ordered Sc2Se0.5Te2.5 [Cm], at 4 GPa by vdW-DF2 -> mean atomic volume 29.0 Å³ per atom
WVS2Se2 [P3m1], -1% biaxial strain in the (0001) plane by PBE+D3(BJ) -> mean atomic volume 18.0 Å³ per atom
ordered CdBiS2I0.5Br0.5 [Cm], +3.6% biaxial strain in the (001) plane by DFT-PBEsol -> mean atomic volume 26.2 Å³ per atom
CdHg5S6 [Pm], -1.5% biaxial strain in the (001) plane by Stillinger-Weber (force field) -> mean atomic volume 24.6 Å³ per atom
FeI2 [P-3m1] by rev-vdW-DF2 -> mean atomic volume 30.4 Å³ per atom
CoSe [P63/mmc], -3.6% uniaxial strain along [0001] by PET-OMat-S (machine-learned potential) -> mean atomic volume 14.5 Å³ per atom [measured: unstrained CoSe (P63/mmc): volume = 15.12 Å³/atom (diffraction)]
ordered Mg0.25Zn0.75O [P3m1], -0.5% biaxial strain in the (10-10) plane by rigid-ion Morse (force field) -> mean atomic volume 11.7 Å³ per atom
CuIn4 [C2/m], at 3 GPa by PET-MAD-S 1.6 (machine-learned potential) -> mean atomic volume 21.4 Å³ per atom
Si [Pm-3m], at 5 GPa by DFT-PBE -> mean atomic volume 15.5 Å³ per atom [measured: Si (Fd-3m) at ambient pressure: volume = 20.02 Å³/atom (300 K, diffraction)]
Hf3Ge3N8 [P-6] by PET-OMAD-S+D3(BJ) (machine-learned potential) -> mean atomic volume 14.3 Å³ per atom
B11 TiAu by DFT-PBEsol -> mean atomic volume 16.4 Å³ per atom [measured: TiAu (Pm-3m): volume = 17.23 Å³/atom (diffraction)]
Cu2S [Pn-3m] by DFT (r2SCAN) -> mean atomic volume 19.7 Å³ per atom [measured: Cu2S (P43212): volume = 15.02 Å³/atom (diffraction)]